{"compound": "GaV3O9", "space_group": "C2/c", "method": "r2SCAN+U", "volume per atom [Å³ per atom]": 15.0}
{"compound": "Ru2SrO6", "space_group": "P-31m", "method": "r2SCAN", "volume per atom [Å³ per atom]": 13.8}
{"compound": "zinc-blende InSb", "space_group": "F-43m", "method": "r2SCAN", "volume per atom [Å³ per atom]": 35.2, "measured": "volume = 34.12 Å³/atom (diffraction)"}
{"compound": "Be2Co3Tm", "space_group": "P6/mmm", "method": "r2SCAN", "volume per atom [Å³ per atom]": 12.2}